Simulation summary

Y2CuIn (Fm-3m) | rSCAN | calculated band gap 0.00 eV
MgYPdRh (F-43m) | r2SCAN | energy of formation -0.75 eV/atom
V6WMo (P4/mmm) | HSE06 | calculated band gap 0.00 eV
Heusler TiRu2Al | PET-OMat-S (machine-learned potential) | highest zone-centre vibration of the computed cell 314.6 cm⁻¹
KNaYScSe4 (P2/m) | SOGGA | mean electronic relative permittivity 6.450 | long-wavelength refractive index (mean over directions) 2.540
In4BSb5 (R3m) | r2SCAN (remark: without LO-TO splitting) | top optical phonon 519 cm-1
CsKS (P42/mmc) | HSE06 | calculated band gap 2.63 eV
KSnGaF6 (P312) | PET-MAD-S 1.6 (machine-learned potential) | volume 15.9 Å³/atom
LiO (P42/mnm), -1.6% uniaxial strain along [100] | BLYP (remark: without LO-TO splitting) | top optical phonon 811 cm-1; vs experiment: unstrained LiO (P63/mmc): highest zone-centre phonon 788 cm⁻¹ (powder, Raman)
Pb2Cd2S3Se (R-3m) | PET-MAD-S 1.6 (machine-learned potential) | energy of formation -0.69 eV/atom
ScNiSn (F-43m) | MACE-MPA-0 (machine-learned potential) | energy of formation -0.62 eV/atom
Ni2ZrGe2 (I4/mmm) | HSE12s+SOC | density of states within about 0.2 eV of the Fermi level 0.361 states/eV per atom
AlInWO6 (P312), +2% biaxial strain in the (10-10) plane | BEEF-vdW | energy relative to the unstrained cell 9.563 meV/atom | mean in-plane stress, positive in tension 7.143 GPa
LiCuGa2S4 (I-42m) | PBEsol | energy of formation -0.82 eV/atom
Al4N2PSb (Pm), uniaxial strain ∥ [001]: +1% | MGGAC | density of states within about 0.2 eV of the Fermi level 0.106 states/eV per atom
NaKInGaF6 (F-43m) | PBEsol | shear modulus (Hill average) 14.66 GPa | Young's modulus (Hill average) 39.95 GPa | highest zone-centre vibration of the computed cell 525.5 cm⁻¹ | Poisson's ratio (Hill average) 0.362 | longitudinal speed of sound in a polycrystal 4.050 km/s | transverse speed of sound in a polycrystal 1.882 km/s
Na2InNbO4 (I-42m) | HSE06 (remark: doubtful: it relaxed to a cell whose proportions differ from the given one's by over 8%) | mean electron mass 0.61 m_e
PdRuGe (P63/mmc) | HISS | volume 13.9 Å³/atom
NaLi3HfS4 (P-43m) | r2SCAN | static permittivity 5.8
CsMgAuTe2 (Cmme) | PBEsol | shear modulus (Hill average) 7.53 GPa | Young's modulus (Hill average) 19.78 GPa | Poisson's ratio (Hill average) 0.313 | longitudinal speed of sound in a polycrystal 2.170 km/s | transverse speed of sound in a polycrystal 1.131 km/s
Al6GaP3As4 (R3m) | HSE06 | volume 21.9 Å³/atom
SrNbNO2 (Ima2) | PET-OMAD-S (machine-learned potential) | volume 13.2 Å³/atom
PMCA Cu2ZnSnS4 | MACE-MPA-0 (machine-learned potential) | volume 20.4 Å³/atom; vs experiment: Cu2ZnSnS4 (I-4): volume 20.02 Å³/atom (293 K, diffraction)
YPdZnGa2 (I-4m2) | HSE06 | density of states within about 0.2 eV of the Fermi level 0.408 states/eV per atom
KLiSe (P-6m2) | PBEsol | static permittivity 8.2
Cu3VS3Se (R3m) | r2SCAN | static permittivity 7.4
Au4S4IBr3 (P1) | HSE06+D3(BJ) | bulk modulus 29 GPa
NaLi2AgI4 (I-42m) | r2SCAN | lowest optical phonon at the zone centre (negative if imaginary) 35.30 cm⁻¹ | mean electronic relative permittivity 3.191 | long-wavelength refractive index (mean over directions) 1.786 | birefringence (extraordinary less ordinary index) 0.025
zinc-blende CdSe (F-43m), -3% uniaxial strain along [110] | optB86b-vdW | volume 28.8 Å³/atom; vs experiment: unstrained CdSe (P63mc): volume 28.05 Å³/atom (diffraction)
YInCO (R-3m) | MACE-MPA-0 (machine-learned potential) (remark: without LO-TO splitting) | top optical phonon 541 cm-1
Na2ThP2 (P-3m1), +3% uniaxial strain along [0001] | r2SCAN | lattice constant a 4.362 Å | lattice constant c 7.599 Å | density 4.507 g/cm³ | mean distance to the nearest neighbour 2.861 Å | shortest distance from P to its first shell of neighbours 2.837 Å | longest distance from P to its first shell of neighbours 3.200 Å
YScAl2N4 (C2/m), (001) plane strained biaxially by +3% | HSE06 | calculated band gap 1.84 eV